First-principles data

titanium niobium vanadium oxide (Ti2NbVO8) [No. 12]
functional: DFT-PBE
volume: 11 Å³ per atom

ordered PbGe0.5Si2.5 [No. 35], [001] axis strained uniaxially by +0.8%
functional: PET-OMat-S (machine-learned potential)
energy relative to the unstrained cell: 0.182 meV/atom
uniaxial stress, positive in tension: 0.361 GPa

yttrium scandium indium nitride (YSc2In2N5) [No. 139]
functional: DFT-r2SCAN
volume: 13 Å³ per atom

GeAs2S2Te2 [No. 8]
functional: DFT-HSE06
theoretical band gap: 0.3 eV

6H-SiC, ε_biax = +0.5% in the (0001) plane
functional: Tersoff (force field)
volume: 10 Å³ per atom
observed: unstrained SiC (6-layer polytype, P63mc): volume = 10.36 Å³/atom (diffraction)

TaTiSi2 [R-3m], -3% biaxial strain in the (0001) plane, other dimensions held
functional: RPBE
theoretical band gap: 0.0 eV

Fe2Co7Ni intermetallic [No. 156], ε_biax = +1.5% in the (0001) plane
functional: SevenNet-l3i5 (machine-learned potential)
energy relative to the unstrained cell: 7.355 meV/atom
mean in-plane stress, positive in tension: 7.064 GPa

thallium lead iodide (TlPbI3) [No. 221]
functional: DFT-PBEsol
volume: 47 Å³ per atom
observed: TlPbI3 (Cmcm): volume = 40.81 Å³/atom (diffraction)

YbMg2Bi2 intermetallic [No. 164], ε_biax = +2.4% in the (0001) plane
functional: DFT-HSE06
remark: 4f levels left out
theoretical smallest direct gap: 0.589 eV
observed: unstrained YbMg2Bi2 (P-3m1): band gap = 0.3 eV (powder, thermal gap from Arrhenius fit of intrinsic resistivity)

lanthanum indium iron oxide (La2InFeO6) [No. 148]
functional: MACE-MPA-0 (machine-learned potential)
remark: without LO-TO splitting
highest zone-center phonon: 549 cm⁻¹

scandium bismuth gallium oxide (ScBi2GaO6) [No. 146], [0001] axis strained uniaxially by -1%
functional: DFT-PBEsol
mean transverse strain: 0.170 %

ordered Sn0.1Si0.4Ge0.5 [No. 160], ε_biax = +2% in the (0001) plane
functional: MACE-MPA-0 (machine-learned potential)
volume: 24 Å³ per atom

1T-SnSSe
functional: PBE+D3(BJ)
density: 5.293 g/cm³
mean distance to the nearest neighbour: 2.643 Å
lattice constant a: 3.754 Å
lattice constant c: 5.908 Å
mean distance from the Sn site to its 6 nearest neighbours: 2.657 Å

CoAl [P2/m]
functional: DFT-PBE
formation energy: -0.4 eV per atom
observed: CoAl (ξ): formation enthalpy = -0.572 eV/atom

ordered Sn0.5Ge0.5Pb7 [No. 115]
functional: DFT-PBEsol
remark: doubtful
density of states within about 0.4 eV of the Fermi level: 0.318 states/eV per atom

Cs2ClBr [R-3m]
functional: DFT-PBE
lattice constant a: 5.110 Å
lattice constant c: 25.09 Å
density: 3.347 g/cm³
mean distance to the nearest neighbour: 3.590 Å

PbTa3C2Ge2 [No. 35]
functional: DFT-PBEsol
remark: doubtful: it includes the strain energy of another functional's geometry
formation energy: 0.5 eV per atom

CoGa2 [P4/mmm]
functional: DFT-PBEsol
formation energy: -0.3 eV per atom

zinc oxide (ZnO) [No. 216], [111] axis strained uniaxially by +1.6%
functional: PET-MAD-S 1.6+D3(BJ) (machine-learned potential)
lowest optical phonon at the zone centre (negative if imaginary): 391.2 cm⁻¹

Ba2CuFe2P4 [Ibam]
functional: DFT-PBE
volume: 21 Å³ per atom

AlSb [F-43m]
functional: DFT (LDA)
lattice constant a: 6.129 Å
density: 4.290 g/cm³
mean distance to the nearest neighbour: 2.654 Å
shortest distance from Al to its first shell of neighbours: 2.654 Å
longest distance from Al to its first shell of neighbours: 2.654 Å
observed: a = 6.135 Å (zinc blende), density = 4.18 g/cm³ (solid at its melting point)

MgZnO2 [I-42d], -1% biaxial strain in the (100) plane
functional: PBE+D3
theoretical smallest direct gap: 2.051 eV
observed: MgZnO2 (alloy, P63mc): band gap = 4.5 eV (film)

InCu2BiSb2 [R3m]
functional: DFT-PBE
density: 7.915 g/cm³
mean distance to the nearest neighbour: 2.772 Å
lattice constant a: 4.486 Å
lattice constant c: 25.08 Å
mean distance from the Cu site to its first shell of neighbours: 2.837 Å

SnSi5Ge6 [No. 25], [100] axis strained uniaxially by -0.5%
functional: DFT-HSE06
remark: doubtful: the step to a band edge, which was taken from another method's bands, may not hold here
theoretical band gap: 0.8 eV

niobium boride (Nb3B4) [No. 71], ε_biax = -3% in the (001) plane
functional: DFT-PBE
longest distance from Nb to its first shell of neighbours: 2.652 Å
strain normal to the (001) plane: 1.905 %

InGaNAs [R3m]
functional: vdW-DF
remark: doubtful
density of states within about 0.2 eV of the Fermi level: 0.256 states/eV per atom
mean Fermi velocity: 3.314 10⁵ m/s

ordered CdTe0.25Se0.75 [No. 215]
functional: HSE06@PBE
theoretical smallest direct gap: 1.282 eV

Ba2OFCl [No. 67]
functional: MS2
remark: doubtful: it includes the strain energy of another functional's geometry
formation energy: -3.0 eV per atom

ordered Hf0.5Zr0.5O2 [No. 115], ε_biax = -0.75% in the (001) plane
functional: DFT-PBE
remark: without LO-TO splitting
highest zone-center phonon: 656 cm⁻¹

Al3P2As [No. 156], [0001] axis strained uniaxially by -1.2%
functional: GW (G0W0@LDA)
theoretical smallest direct gap: 2.763 eV

CoPt2NiAl4 intermetallic [No. 107]
functional: PET-OMat-S (machine-learned potential)
bulk modulus: 160 GPa

TiWIn6 intermetallic [No. 12]
functional: PET-OMat-S (machine-learned potential)
remark: without LO-TO splitting
highest zone-center phonon: 176 cm⁻¹